Computed values

1. Br3IMg2 (space group P3m1, #156), S-on-I substitution (S_{I}), 25% S: PBE+D3(BJ) cell parameter a 3.822 Å, unit-cell edge length c 12.94 Å, mean dopant–neighbour distance over the 3 closest atoms 2.487 Å, change in average atomic volume -2.864 %
2. AsCd2Cl (space group R3m, #160): PBEsol cell parameter a 4.416 Å, unit-cell edge length c 20.46 Å, D_calc 4.834 g/cm^3, mean nearest-neighbor separation 2.601 Å, shortest interatomic contact 2.536 Å
3. Ge2SeTe (space group P3m1, #156), Bi-on-Ge substitution (Bi_{Ge}) (site 6 of 6), 1 in 18: r2SCAN cell parameter a 4.061 Å, unit-cell edge length c 21.87 Å, mean dopant–neighbour distance over the 6 closest atoms 3.088 Å, change in average atomic volume 1.280 %
4. NbO4Ru (space group Cmmm, #65): PBEsol cell parameter a 6.487 Å, lattice parameter b 6.588 Å, unit-cell edge length c 3.084 Å, D_calc 6.500 g/cm^3, mean nearest-neighbor separation 1.994 Å, average bond length from Ru to its 6 closest atoms 1.994 Å
5. Al2In4P5Sb (space group Pm, #6): PBEsol cell parameter a 7.175 Å, lattice parameter b 4.125 Å, unit-cell edge length c 10.10 Å, D_calc 4.388 g/cm^3, mean nearest-neighbor separation 2.468 Å, average bond length from Sb to its 4 closest atoms 2.707 Å
6. palladium thiophosphate (space group P-3m1, #164): PBE+D3(BJ) cell parameter a 6.790 Å, unit-cell edge length c 7.258 Å; vs measured: a = 6.836, c = 7.239 Å (diffraction)
7. AuPd2 (space group Cmcm, #63): PBEsol cell parameter a 3.932 Å, lattice parameter b 11.87 Å, unit-cell edge length c 3.940 Å, D_calc 14.80 g/cm^3, mean nearest-neighbor separation 2.775 Å, shortest interatomic contact 2.772 Å
8. NiO6Sr2Te (space group I4/m, #87), Ca-on-Sr substitution (Ca_{Sr}), 1 in 10: r2SCAN (remark: not the ground state) cell parameter a 5.538 Å, unit-cell edge length c 8.022 Å, mean dopant–neighbour distance over the 8 closest atoms 2.631 Å, change in average atomic volume -0.556 %
9. CrFeO3 (space group R-3, #148), Ni-on-Cr substitution (Ni_{Cr}), 1 in 8: PBEsol cell parameter a 4.940 Å, unit-cell edge length c 13.58 Å, mean dopant–neighbour distance over the 6 closest atoms 1.979 Å, change in average atomic volume -0.320 %
10. HfS4Se4Sn2Zr (space group C2/m, #12), N-on-S substitution (N_{S}) (next to 2 Sn and 1 Zr), 8.33% N: r2SCAN+D3(BJ) cell parameter a 12.10 Å, lattice parameter b 7.358 Å, unit-cell edge length c 8.683 Å, mean dopant–neighbour distance over the 3 closest atoms 2.092 Å, change in average atomic volume -1.769 %
11. Sn5S7Se3, sheet: PBEsol cell parameter a 3.695 Å, lattice parameter b 31.93 Å, mean nearest-neighbor separation 2.594 Å, thickness d from the bottommost to the topmost atom 3.352 Å, average bond length from Sn to its 6 closest atoms 2.612 Å
12. Mo2W3 (space group C2/m, #12): PBEsol cell parameter a 12.96 Å, lattice parameter b 4.439 Å, unit-cell edge length c 2.730 Å, D_calc 15.88 g/cm^3, mean nearest-neighbor separation 2.719 Å, β angle of the conventional unit cell 98.03 deg